ordered Ge0.5Si2.5N4 in No. 6, under uniaxial strain of +3% in the [010] direction, other dimensions fixed; PET-MAD-S 1.6 (machine-learned potential); strain energy per atom 14.56 meV/atom; applied uniaxial stress (σ > 0 for tension) 14.12 GPa
BaSrAl8 in Cmmm, +0.8% uniaxial strain along [100]; PBE; maximum first-shell Sr–neighbour separation r_max 3.614 Å; mean lateral strain ε_lat -0.153 %
ordered CoGa0.5Al0.5 in No. 123; PBEsol; density of states at the Fermi level 0.534 states/eV per atom; mean Fermi velocity ⟨vF⟩ 2.543 10⁵ m/s
In2AlP2Sb in I-4m2, -0.75% biaxial strain in the (001) plane; LDA; atomic volume 25.7 Å^3/atom
rutile germanium dioxide in No. 136, external pressure of 5 GPa; PBEsol; calculated minimum direct band gap 1.814 eV [measured: GeO2 (rutile, P42/mnm) at ambient pressure: optical gap 5.35 eV (direct-allowed transition)]
lithium chloride in No. 186, external pressure of 4 GPa; GW (G0W0@PBE); calculated energy gap 9.17 eV [measured: LiCl (Fm-3m) at ambient pressure: band gap 9.4 eV]
ruthenium zirconium titanium nitride (RuZrTiN3) in No. 156; PET-OMat-S (machine-learned potential); C44 126.5 GPa; νH 0.311; vL (polycrystal) 7.288 km/s; polycrystalline shear wave velocity 3.817 km/s; Debye temperature ΘD from the average sound velocity 580.4 K
potassium sodium lead nitride (KNaPbN2) in No. 115; CHGNet 0.3.0 (machine-learned potential); atomic volume 20.9 Å^3/atom
barium titanium vanadium sulfide (Ba2TiVS6) in No. 164, -1.5% isotropic strain within the (11-20) plane; LDA; atomic volume 20.2 Å^3/atom
AlBN2 in No. 160, under biaxial strain of +2% in the (0001) plane, other dimensions fixed; PBE; calculated minimum direct band gap 3.992 eV
BiTe in Fm-3m; PBEsol; atomic volume 32.7 Å^3/atom [measured: volume 33.85 Å³/atom (diffraction)]
niobium diselenide, ultrathin sheet, +1% uniaxial strain along the shortest lattice vector; PET-OMAD-S (machine-learned potential); strain energy per atom 0.569 meV/atom; uniaxial stress as force per unit width (positive for tension) 0.555 N/m
platinum cadmium tin antimonide (Pt3Cd3SnSb) in No. 6, +1% isotropic strain within the (100) plane; PBE; strain energy per atom 0.978 meV/atom; average in-plane stress (tensile positive) 0.880 GPa
ordered AlP0.25As0.25Sb0.5 in No. 8, +2% isotropic strain within the (100) plane; PBE+D3(BJ); wavenumber of the lowest-lying optical phonon at the Brillouin zone centre (negative if imaginary) 60.74 cm⁻¹
cesium mercury arsenide (CsHg4As3) in No. 123; PET-MAD-S 1.6 (machine-learned potential); Voigt–Reuss–Hill shear modulus 9.50 GPa; Young's modulus (Voigt–Reuss–Hill average) 25.15 GPa; C11 45.42 GPa; C12 17.11 GPa; C13 17.69 GPa; C33 26.20 GPa
BiSbTe4 in Pmn21; PBE+D3(BJ); N(E) within ~0.4 eV of EF 0.694 states/eV per atom
Pt2AuAg intermetallic in No. 10; PBEsol; ΔEf -0.03 eV atom⁻¹
TiF2Br2 in No. 65, under biaxial strain of +2% in the (010) plane, other dimensions fixed; LDA; strain energy per atom 9.712 meV/atom; average in-plane stress (tensile positive) 3.200 GPa
CoNiGeSi in No. 25; PBE; ΔEf -0.29 eV atom⁻¹
Ta4WMo3N8 in C2/m, +0.75% biaxial strain in the (010) plane; PET-OMat-S (machine-learned potential); strain energy per atom 2.527 meV/atom; average in-plane stress (tensile positive) 5.028 GPa
strontium zirconium ruthenium oxide (Sr2ZrRuO6) in No. 123; PBE; cell length a 4.083 Å; c 8.135 Å; crystal density 5.676 g/cm^3; mean NN distance 2.178 Å
LaIr5 intermetallic in No. 191, lattice parameters set to LaNi5 values; LAK; N(E) within ~0.2 eV of EF 0.971 states/eV per atom
ordered Sn0.5Si0.5C in No. 160, +0.8% isotropic strain within the (0001) plane; PBEsol; strain energy per atom 2.021 meV/atom; average in-plane stress (tensile positive) 3.160 GPa
zirconium tin oxide (ZrSn3O8) in No. 3; PBE; atomic volume 12.5 Å^3/atom